Computed values

We ran Stillinger-Weber (force field) on orthorhombic ordered Zn₀.₂₅Cd₀.₇₅S in Amm2, #38 (Imm2 order) and found that its atomic volume is 24 Å^3/atom.
We ran PET-OMat-S+D3(BJ) (machine-learned potential) on rhombohedral LaAlO3 in R-3c (+3% biaxial strain in the (0001) plane) and found that its atomic volume is 11 Å^3/atom. As measured, unstrained LaAlO3 (R-3c) has a volume of 10.85 Å³/atom (diffraction).
When Li4SrSe2Br2 in P4/mmm is calculated with r2SCAN, the theoretical minimum direct energy gap is 3.132 eV.
When trigonal Na₂CuCl₃ in P3̄m1, #164 (at 12 GPa) is calculated with PBEsol, the a is 3.594 Å, the unit-cell parameter c is 8.580 Å, the mass per unit volume is 3.735 g/cm3, the avg. NN distance rNN is 2.497 Å, the shortest Cu–neighbor distance in the first coordination shell is 2.426 Å and the largest Cu–ligand distance in the first coordination shell is 2.426 Å.
When SrPd2As2 in I4/mmm (+2% biaxial strain in the (001) plane) is calculated with r2SCAN, the E_strain is 5.697 meV/atom and the mean in-plane stress σ∥ (positive = tensile) is 2.380 GPa.
We ran r²SCAN+D3(BJ) on a 2D slab of bismuth sulfide and found that its EA is 5.2 eV.
When trigonal ordered Sc₀.₅Ga₀.₅N in P3m1, #156 is calculated with B3LYP, the theoretical minimum direct energy gap is 4.076 eV.
When orthorhombic Cd₃SSeTe in Imm2, #44 is calculated with PBEsol, the atomic volume is 29 Å^3/atom.